compound  symmetry  case  expt.  theory  remark  highest optical phonon frequency at Γ [cm^-1]
NbAgCo4  F-43m  -  -  r2SCAN meta-GGA  doubtful; without LO-TO splitting  352
FrKF2  R-3m, #166  -3.6% biaxial (0001) strain at constant perpendicular cell length  -  DFT (PBEsol)  without LO-TO splitting  265
cinnabar CdTe  P3121  +2.4% biaxial strain in the (10-10) plane  unstrained CdTe (F-43m): highest zone-centre phonon = 141 cm⁻¹ (Raman scattering)  Stillinger-Weber (force field)  without LO-TO splitting  140
B2 CoAl  Pm-3m, #221  -  -  DFT (PBEsol)  without LO-TO splitting  340
MgNb2Ru3  P4/mmm  -  -  HSE06 hybrid DFT  without LO-TO splitting  348
YFe2Ga2C  P4/mmm, #123  -  -  DFT (PBEsol)  without LO-TO splitting  554
CaMnF6  R-3, #148  uniaxial strain ∥ [0001]: -4.5%  -  r2SCAN meta-GGA  without LO-TO splitting  637
Mg3Hg3Se2S4  Cm  -  -  HSE06 hybrid DFT  without LO-TO splitting  346
In4GaBAs6  C222, #21  -  -  r2SCAN meta-GGA  without LO-TO splitting  491
CuAu-ordered CuAlS2  -  at a pressure of 6 GPa  CuAlS2 (I-42d) at ambient pressure: highest zone-centre phonon = 446 cm⁻¹ (single crystal, 300 K, Raman scattering)  DFT (PBEsol)  without LO-TO splitting  479
Sr2BiSb2  Immm  on the lattice of Ba2BiSb2  -  MACE-MPA-0 (machine-learned potential)  without LO-TO splitting  101
CrCo5  P4/mmm, #123  -  -  MEAM (force field)  without LO-TO splitting  240
SrCrF6  P312, #149  -  -  PET-OMat-S (machine-learned potential)  without LO-TO splitting  586
CdZn4O5  I4/mmm, #139  -  -  DFT (PBEsol)  without LO-TO splitting  515
CuAgCdGeS2Te2  C2, #5  -  -  r2SCAN meta-GGA  without LO-TO splitting  317
AlHf4N4  I4/m, #87  lattice parameters set to ScHf4N4 values  -  PET-OMat-S (machine-learned potential)  without LO-TO splitting  512
In2Al2P3As  P-4m2, #115  uniaxial strain ∥ [110]: +1.5%  -  PET-MAD-S 1.6 (machine-learned potential)  without LO-TO splitting  418
ZrSi2C3  Imm2  -  -  DFT (PBEsol)  without LO-TO splitting  791
Mg3PdAl3Ge2  P-62m, #189  -  -  DFT (PBEsol)  without LO-TO splitting  325
Ba2ScSnO6  Fm-3m, #225  -  -  PET-OMAD-S (machine-learned potential)  without LO-TO splitting  701
CsMg2Cd2Bi3  P4mm, #99  -  -  r2SCAN meta-GGA  without LO-TO splitting  238
Lu2S3  Fddd, #70  lattice parameters set to Y2S3 values  Lu2S3 (R-3c): highest zone-centre phonon = 312 cm⁻¹ (doped, highest Raman peak)  r2SCAN meta-GGA  without LO-TO splitting  299
Mn6InGaC2  Fm-3m, #225  -  -  PET-OMat-S (machine-learned potential)  without LO-TO splitting  650
AlBN2  P3m1  -  -  r2SCAN meta-GGA  without LO-TO splitting  1023
RbI2  C2/m, #12  -  -  DFT (PBEsol)  without LO-TO splitting  162
Nb3MoRu2  P4/mmm, #123  -  -  DFT (PBEsol)  without LO-TO splitting  247
Ag4LaY  F-43m  -  -  r2SCAN meta-GGA  without LO-TO splitting  182
BaSr2MgSi2O8  P-3m1, #164  -  -  rigid-ion Morse (force field)  without LO-TO splitting  935
KBi2NbO6  C2/m, #12  -  -  PBE0  without LO-TO splitting  862
AuGaSSe  P6_3mc, #186  -  -  rVV10  without LO-TO splitting  289
MgGa2HfO6  R3, #146  uniaxial strain ∥ [11-20]: -2.4%  -  DFT (PBEsol)  without LO-TO splitting  680
Sc2Fe3Ir  R-3m, #166  -  -  SevenNet-l3i5 (machine-learned potential)  without LO-TO splitting  330